Simulation summary

compound, symmetry, system, theory, remark, theoretical energy band gap [eV], experiment
MnFe2Ni, I4/mmm, "+2% biaxial strain in the (001) plane, other dimensions held", LDA, doubtful, 0.00, -
In4AlP5, R3m, -, HSE06, -, 1.73, "Al0.2In0.8P (P63mc): band gap 1.8 eV (nanostructure, 300 K, broad cathodoluminescence peak assigned to the shell)"
TiRh2In, P4/mmm, -, PBEsol+DMFT, -, 0.00, -
BaSrCa2O2S2, P3m1, cell parameters taken from BaSrCd2O2S2, HSE06, -, 4.68, -
zircon-type calcium chromate, -, external pressure of 10 GPa, PBEsol, -, 2.17, -
TiHfO4, I41/a, cell parameters taken from TiGeO4, HSE06, -, 5.25, "TiHfO4 (orthorhombic, Pbcn): optical gap 3.42 eV (film, annealed, indirect allowed transition, XPS Hf:Ti 0.38:0.62, optical absorption)"
In3BP4, Pmm2, on the lattice of Ga3BP4, HSE06, -, 0.66, -
V2Ir3Si, P4/mmm, -, r2SCAN, -, 0.00, -
NaKPdH2, I4mm, -, r2SCAN, -, 0.34, -
YZnAsS, R-3m, -, HSE06+D3(BJ), -, 0.99, -
CaCu2SiS4, I-42m, -, HSE06, -, 3.10, -
AgCuBi, I4mm, -, r2SCAN, -, 0.00, -